Computed values

At the LDA level, Ni3Cu (space group Pmm2) shows a cell volume per atom of 10.2 Å³/atom.

According to r2SCAN, Sc4Al2O (space group I4/mmm) has a cell volume per atom of 19.5 Å³/atom.

According to r2SCAN, AlTa2Nb4 (space group C2/m) has a cell volume per atom of 17.7 Å³/atom.

At the EAM (force field) level, Fe4NiAl5 (space group P4/mmm) shows a cell volume per atom of 13.4 Å³/atom.

According to SevenNet-l3i5 (machine-learned potential), Pb2LaTaO6 (space group R-3) has a cell volume per atom of 15.9 Å³/atom.

According to r2SCAN, La3Pd4Pb4 (space group Immm) has a cell volume per atom of 25.6 Å³/atom.

According to HSE06, MoCu3Te4 (space group P-43m) has a cell volume per atom of 26.5 Å³/atom.

At the r²SCAN+rVV10 level, Re3Pt12Cu (space group P4/mmm) shows a cell volume per atom of 14.7 Å³/atom.

At the Stillinger-Weber (force field) level, Hg2Cd2S2TeSe (space group Cm) (R3m order) shows a cell volume per atom of 27.7 Å³/atom.

At the r2SCAN level, Nb4V2Mo3 (space group P-3m1) (+1% biaxial strain in the (0001) plane) shows a cell volume per atom of 16.3 Å³/atom.

Experimentally, C18H10Cl2 (P-1) has a volume of 10.80 Å³/atom (293 K, diffraction). At the HSE06+D3(BJ) level, C18H10Cl2 (space group P-1) shows a cell volume per atom of 10.4 Å³/atom.

According to r²SCAN+rVV10, RhCo6Pt (space group P-6m2) has a cell volume per atom of 11.7 Å³/atom.

At the r2SCAN level, ordered PtPdGe0.5Si1.5 (space group Pm) shows a cell volume per atom of 15.3 Å³/atom.

At the r2SCAN level, ZnGa2SnO6 (space group R3) (+3% uniaxial strain along [11-20]) shows a cell volume per atom of 10.6 Å³/atom.

When unstrained CsPbCl3 (Pm-3m) is measured, the volume is 35.22 Å³/atom (diffraction). At the PBEsol level, cubic cesium lead trichloride (-3% biaxial strain in the (001) plane) shows a cell volume per atom of 33.4 Å³/atom.

At the PBEsol level, Mn5Co6Zn (space group Cmmm) shows a cell volume per atom of 11.0 Å³/atom.